monoclinic InAl2AsPSb (space group C2); DFT (r2SCAN); volume 25.7 Å³/atom
zircon-type LuPO4 (space group I41/amd); DFT (PBEsol); volume 11.5 Å³/atom; vs measured: volume 11.44 Å³/atom (298 K, diffraction)
rhombohedral Ge3N2 (space group R-3m); DFT (PBEsol); volume 12.4 Å³/atom
triclinic K6B2Sb3As (space group P1); DFT (r2SCAN); volume 35.6 Å³/atom
trigonal intermetallic MgAgInSn (space group P3m1); optB86b-vdW; volume 24.6 Å³/atom
hexagonal calcium silver antimonide (CaAgSb) (space group P63mc); SCAN+rVV10; volume 24.3 Å³/atom; vs measured: CaAgSb (Pnma): volume 24.75 Å³/atom (diffraction)
Mg2CdZnO4 (space group I-42m), +2.4% biaxial strain in the (001) plane; MACE-MPA-0+D3(BJ) (machine-learned potential); volume 13.0 Å³/atom
monoclinic calcium lead iodide (CaPb2I6) (space group C2/m); r2SCAN+rVV10; volume 41.8 Å³/atom
rhombohedral gold tin antimonide (AuSn2Sb) (space group R-3m), under biaxial strain of +1% in the (0001) plane; DFT (r2SCAN); volume 25.9 Å³/atom
monoclinic nickel aluminum sulfide (NiAl2S4) (space group C2/m); r2SCAN+rVV10; volume 19.4 Å³/atom
low cristobalite (SiO2); TM; volume 13.2 Å³/atom; vs measured: volume 14.27 Å³/atom (296 K, diffraction)
orthorhombic Li2MgCdBiSb (space group Pmm2); DFT (r2SCAN); volume 25.5 Å³/atom
cubic cesium sodium scandium hydride (Cs2NaScH6) (space group Fm-3m); MS-PBEl; volume 19.4 Å³/atom
Pd3Zn (space group I4/mmm); hybrid DFT (HSE06); volume 14.7 Å³/atom
tetragonal rubidium thallium niobium selenide (RbTl2NbSe4) (space group I-42m), at 1 GPa; TM; volume 29.9 Å³/atom
trigonal intermetallic Ba2MgAu (space group P3m1); DFT (r2SCAN); volume 44.0 Å³/atom